Simulation summary

Q: What does r2SCAN meta-GGA give for GdVO4 in P4/nbm?
A: The bulk modulus is 148 GPa.
As measured, GdVO4 (I41/amd) has a bulk modulus of 114.6 GPa (powder, ultrasonic measurements).